Computed values

orthorhombic MnO (Pmmn) | r2SCAN+U | density 5.37 g/cm^3 | energy relative to the most stable decomposition products -100 meV/atom [lab value: MnO (Fm-3m): density 5.39 g/cm³ (single crystal, 298 K)]
cubic Fe6Zn2C (Fm-3m) | r²SCAN | magnetization M 1.66 μ_B/atom
monoclinic BaRuOsO6 (P2/m) | r²SCAN | volume 15.1 Å³ per atom
tetragonal Na2FeF6 (P42/mnm) | r2SCAN+U | enthalpy of formation -2.58 eV/atom
monoclinic Ba2SiSe4 (P21/m) | r2SCAN+rVV10 | volume 30.0 Å³ per atom
cubic Cs2HfF6 (Fm-3m) | r²SCAN | density 4.73 g/cm^3
tetragonal K2LaS4Br (I-42d) | r²SCAN | density 2.94 g/cm^3 | cohesion energy 3.89 eV/atom
orthorhombic AlSCl (Pca21) | r2SCAN+rVV10 | magnetization M 0.00 μ_B/atom
Cu2MgI4 (I-42m) | r2SCAN+rVV10 | density 4.94 g/cm^3 | energy relative to the most stable decomposition products 55 meV/atom | cohesion energy 2.85 eV/atom
hexagonal EuAgP (P63/mmc) | r²SCAN | volume 22.1 Å³ per atom [lab value: volume 22.46 Å³/atom (diffraction)]
orthorhombic Be7B11 (C222) | PBE | density 2.45 g/cm^3 | cohesion energy 5.29 eV/atom | density of states at the Fermi level 0.07 per eV per atom
trigonal KFe2Cr2O7 (P312) | r2SCAN+U | density 3.96 g/cm^3
tetragonal LiO3 (I41md) | r²SCAN (remark: the magnetic order is undecided) | maximum atomic magnetic moment μ_max 0.31 μ_B | μ_0M 0.15 T | energy change from FM to the most stable non-FM ordering 0.4 meV per magnetic atom
orthorhombic Rb2Te2 (Immm) | r2SCAN+rVV10 | enthalpy of formation -0.95 eV/atom
triclinic Ru3Ga2Ge3 (P-1) | r²SCAN | volume 15.1 Å³ per atom
KMo3S3 (P63/m) | r2SCAN+rVV10 | magnetization M 0.00 μ_B/atom